Cd2(C4H3O2N2)2(C2O4)·2H2O (P21/c): theory against experiment

### Volume
| source | value | notes |
|---|---|---|
| r2SCAN+rVV10 | 9.74 Å³/atom | calculated |
| expt. | 10.64 Å³/atom | 296 K, diffraction |